Calculated properties

According to GGA-PBEsol, Sc₂InN₃ (space group P-3m1) (-2% biaxial strain in the (10-10) plane) (remark: doubtful) has an effective mass of electrons of 0.50 m₀. At the GGA-PBEsol level, NaMgAlO₃ (space group C2/c) (remark: doubtful) shows a directionally averaged hole effective mass (harmonic mean) of 2.029 m₀. According to PBE+U, 12R-Cs₂NaCrF₆ has a theoretical lowest unoccupied minus highest occupied band energy on the Brillouin-zone sampling grid (can exceed the band gap, 0 if smaller than 0.1 eV) of 4.13 eV. At the Buckingham (force field) level, columbite titania (+0.8% uniaxial strain along [001]) shows an energy relative to the unstrained structure of 0.540 meV per atom and a uniaxial stress σ (positive in tension) of 2.176 GPa. At the GGA-PBEsol level, Li2Pt7Pd7 (space group C2) (+1.5% biaxial strain in the (001) plane, other dimensions held) shows a mean nearest-neighbour distance of 2.718 angstrom, a smallest first-neighbour distance of palladium of 2.700 angstrom and a maximum first-shell Pd–neighbour separation r_max of 2.778 angstrom. At the optB88-vdW level, LaSc (space group P4/mmm) (+2% biaxial strain in the (001) plane, other dimensions held) shows an electronic DOS in a window of about ±0.2 eV centered on the Fermi energy of 1.257 states/eV per atom, a Fermi-surface average of vF of 3.613 10⁵ m/s, an energy relative to the unstrained structure of 6.593 meV per atom and an average in-plane stress (tensile positive) of 1.530 GPa. According to PET-OMat-S (machine-learned potential), TaV2W3 (space group Cmmm) (-0.75% uniaxial strain along [100]) has an average volume per atom of 15.6 Å³/atom. According to PET-MAD-S 1.6 (machine-learned potential), a sheet of ZrTiSe2Te2 has a wavenumber of the lowest-lying optical phonon at the Brillouin zone centre (negative if imaginary) of 68.74 cm⁻¹. According to PET-MAD-S 1.6+D3(BJ) (machine-learned potential), ScAlN₂ (space group Cm) has an average volume per atom of 12.1 Å³/atom. At the PBE+D3(BJ) level, platinum(IV) sulfide (space group P-3m1) (+1% uniaxial strain along [1-100]) shows a mean lateral strain ε_lat of -0.408 %. At the SevenNet-l3i5 (machine-learned potential) level, MgCdTi₂O₆ (space group R3) (+2.4% uniaxial strain along [1-100], other dimensions held) shows an energy relative to the unstrained structure of 5.469 meV per atom and a uniaxial stress σ (positive in tension) of 6.319 GPa. At the GGA-PBEsol level, marcasite ruthenium diphosphide (-1.5% biaxial strain in the (100) plane) shows an average volume per atom of 14.0 Å³/atom. When unstrained RuP2 (Pnnm) is measured, the volume is 14.42 Å³/atom (diffraction). At the PET-OMat-S (machine-learned potential) level, TiMoRu₂ (space group P4/mmm) shows an average volume per atom of 14.7 Å³/atom. According to GGA-PBE, WZr₄C₅ (space group R-3m) (on the lattice of WTi4C5) has an electronic DOS in a window of about ±0.2 eV centered on the Fermi energy of 0.260 states/eV per atom. According to GGA-PBE, Ruddlesden-Popper strontium orthotitanate (remark: doubtful) has an effective mass of electrons of 0.63 m₀. At the LAK level, CdZn₃O₄ (space group P3m1) shows a theoretical Eg of 0.74 eV. Experimentally, CdZn3O4 (alloy, P63mc) has a band gap of 2.46 eV (film, near-band-edge luminescence). At the GGA-PBEsol level, BaPd₂CTe (space group P4mm) shows an electronic DOS in a window of about ±0.2 eV centered on the Fermi energy of 0.405 states/eV per atom. According to GGA-PBE, zinc(II) oxide (-0.8% biaxial strain in the (0001) plane) has a wavenumber of the lowest-lying optical phonon at the Brillouin zone centre (negative if imaginary) of 90.65 cm⁻¹. According to PET-OMat-S (machine-learned potential), TaAg₃ (space group Pm-3m) (+3% uniaxial strain along [111], other dimensions held) has an energy relative to the unstrained structure of 8.104 meV per atom and a uniaxial stress σ (positive in tension) of 4.440 GPa. According to GGA-PBE, Ba₂PbSnO₆ (space group I4/m) (at 6 GPa) has a directionally averaged hole effective mass (harmonic mean) of 1.500 m₀. At the r²SCAN level, Ag3ScF2Cl4 (space group I4/mmm) shows an enthalpy of formation of -1.60 eV/atom. At the r2SCAN+rVV10 level, zirconium silicon telluride (space group P4/nmm) (+1% biaxial strain in the (100) plane) shows a theoretical Eg of 0.00 eV. According to GGA-PBEsol, GdTaO4 (space group P2/c) (+3% biaxial strain in the (001) plane, other dimensions held) has a mean nearest-neighbour distance of 2.003 angstrom, a smallest first-neighbour distance of oxygen of 1.893 angstrom and a maximum first-shell O–neighbour separation r_max of 2.015 angstrom. At the SCAN level, SiGeO4 (space group P1) (P1 order with 50% unlike pairs) shows a theoretical Eg of 4.76 eV. At the GGA-PBE level, Cd4Al6O12S (space group I-43m) (-3% uniaxial strain along [111]) shows an effective mass of electrons of 0.38 m₀. At the HSE06@PBE level, Rb₆TlAlO₆ (space group Cm) shows a theoretical Eg^dir of 2.821 eV. According to HSE, 2H-WTe2 (space group P63/mmc) has a theoretical Eg of 1.17 eV. In the lab, WTe2 (1T' monolayer, Pmn21) shows a band gap of 0.06 eV (monolayer, film, ARPES). At the GGA-PBE level, Al₃As₂Sb (space group P3m1) shows an effective mass of electrons of 0.09 m₀. At the GGA-PBEsol level, GeSi₅ (space group P3m1) (+2.25% biaxial strain in the (0001) plane) shows an average volume per atom of 21.2 Å³/atom. At the GGA-PBE level, NaMgBO₃ (space group C2/c) shows a theoretical Eg of 3.61 eV. According to r²SCAN, Ag₂CuTi (space group P4/mmm) (at 16 GPa) has an electronic DOS in a window of about ±0.2 eV centered on the Fermi energy of 0.950 states/eV per atom, a spin polarisation of the electronic states near the Fermi level of 46.79 % and a largest atomic spin magnetic moment of 1.276 Bohr magnetons. According to GGA-PBE, Hf₃ZrO₈ (space group P-4m2) has a wavenumber of the lowest-lying optical phonon at the Brillouin zone centre (negative if imaginary) of 17.63 cm⁻¹.